DFT results

Formula; Symmetry; Method; Remark; Highest phonon wavenumber at q = 0 (without LO–TO splitting) [cm⁻¹]; measured
SO2; Aea2; r2SCAN+D3(BJ); without LO-TO splitting; 1321; highest zone-centre phonon = 1322 cm⁻¹ (infrared absorption)